Task: estimate the DFT-PBE result for a two-dimensional crystal of Si4SeS7 (remark: doubtful).
Answer: ionization energy 6.4 eV

Task: estimate the DFT-r2SCAN result for AlGaSb2 [Cm] (remark: doubtful: it includes the strain energy of another functional's geometry).
Answer: heat of formation -0.2 eV/atom

Q: What does DFT-PBEsol give for the (001) surface of Ta2NbGe6 [C222] (6.8 Å film)?
A: The electronic density of states near the Fermi level (within about 0.2 eV) is 0.953 states/eV per atom.

Q: What does DFT (LDA) give for the (010) face of orthorhombic SnSiO4 [No. 65] (slab thickness = 16.1 Å)?
A: The surface formation energy is 1.5 J m⁻².

Q: What does SevenNet-0 (machine-learned potential) give for monoclinic yttrium niobate (YNbO4) [No. 4]?
A: The bulk modulus B is 142 GPa.

Task: estimate the SCAN result for monoclinic Al2Ga2AsP3 [No. 6] (remark: doubtful: it includes the strain energy of another functional's geometry).
Answer: heat of formation -0.6 eV/atom

Task: estimate the r²SCAN+rVV10 result for the neutral point defect V_Pt in monoclinic PtSSe [No. 11] (24-atom host supercell) (remark: doubtful: the average over energy may be far from the value at the Fermi level itself, and can even change the other way).
Answer: electronic density of states near the Fermi level (within about 0.4 eV) 0.285 states/eV per atom

Q: What does DFT-PBEsol give for Sr2ScVO6 [I4/m] (remark: doubtful)?
A: The effective mass of electrons is 0.86 mₑ.

Task: estimate the MACE-MPA-0+D3(BJ) (machine-learned potential) result for monoclinic MoW3S4Te3Se [No. 6].
Answer: heat of formation -0.6 eV/atom

Task: estimate the DFT-PBE result for PbSi4Ge5 [I-4m2].
Answer: electronic density of states near the Fermi level (within about 0.4 eV) 0.104 states/eV per atom

Task: estimate the DFT-PBEsol result for the neutral point defect V_Fe in cubic iron (Fe) [No. 225] (27 atoms per supercell, pure elements as reference) (remark: doubtful).
Answer: defect formation energy 2.3 eV
Measurements on Fe (bcc, Im-3m) find a vacancy formation energy of 1.54 eV (paramagnetic).

Q: What does HSE06@PBE give for the (11-20) face of alpha-germanium telluride (slab thickness = 12.7 Å)?
A: The calculated bandgap is 1.1 eV.
In experiments on bulk GeTe (R3m), the optical gap is 0.5 eV.

Q: What does PBE0@PBE give for the (001) face of diamond-cubic germanium (5.7 Å layer with hydrogen surface passivation)?
A: The calculated bandgap is 3.5 eV.

Q: What does vdW-DF give for a two-dimensional crystal of orthorhombic Ge2SSe [No. 26] (number of layers: 1) (remark: doubtful: it includes the strain energy of another functional's geometry)?
A: The heat of formation is -0.2 eV/atom.

Q: What does DFT-r2SCAN give for monoclinic MgZn4O5 (magnesium zinc oxide) [No. 12]?
A: The lattice parameter a is 9.978 angstrom, the unit cell dimension b is 3.012 angstrom, the unit cell dimension c is 7.369 angstrom, the density ρ is 6.304 g cm⁻³, the mean nearest-neighbour (NN) spacing is 2.116 angstrom and the β (conventional cell) is 119.5 deg.

Task: estimate the WC result for the (110) face of orthorhombic intermetallic CoPd2Ni [No. 25] (slab thickness = 4.3 Å).
Answer: electronic density of states near the Fermi level (within about 0.2 eV) 1.235 states/eV per atom, near-E_F spin polarization -69.35 % and maximum local spin moment 2.033 Bohr magnetons

Task: estimate the DFT-PBEsol result for the point defect F_O (next to 2 Zr) in tetragonal HZO (HfZrO4) [No. 115] (doped with 6.25% fluorine).
Answer: maximum local spin moment 0.281 Bohr magnetons

Q: What does AM05 give for rock-salt ZnO [Fm-3m]?
A: The average volume per atom is 10 Å3/atom.
Experimentally, ZnO (P63mc) has a volume of 11.90 Å³/atom (293 K, diffraction).

Task: estimate the DFT-PBE result for the (11-20) surface of MoPH [P-6m2] (4.5 Å film).
Answer: film thickness measured between the outermost atomic centers 3.278 angstrom and smallest interatomic separation 1.736 angstrom

Task: estimate the HSE06@PBE result for the (100) face of orthorhombic Ga2InPAs2 [No. 44] (slab thickness = 8.1 Å).
Answer: calculated bandgap 1.7 eV

Q: What does MACE-MPA-0 (machine-learned potential) give for SrPbZrRuO6 [I-4]?
A: The heat of formation is -2.3 eV/atom.

Task: estimate the DFT-PBE result for a neutral O vacancy (site 5 of 5) in TaNbO5 [Pm] (28-atom cell) (remark: doubtful: the moment doesn't fit the electron count, so bands are partly filled on this k-mesh).
Answer: net magnetic moment of the simulation cell (spin only) 1.315 Bohr magnetons and maximum local spin moment 0.569 Bohr magnetons

Q: What does DFT-PBE give for the neutral point defect F_i in zinc-blende SiGe (32-atom host supercell)?
A: The calculated largest E_g near the Fermi energy is 0.325 eV and the calculated HOMO-LUMO gap is 0.000 eV.
In experiments on Si0.5Ge0.5 (alloy, amorphous), the optical gap is 1.45 eV (film, hydrogenated a-Si,Ge:H, about 50 at.% Ge, glow discharge, Tauc plot).

Q: What does r²SCAN+D3(BJ) give for the point defect Sb_Te (next to 3 Pt) in trigonal PtHfSe2Te2 [No. 156] (1 of 8 replaced)?
A: The electronic density of states near the Fermi level (within about 0.4 eV) is 0.250 states/eV per atom.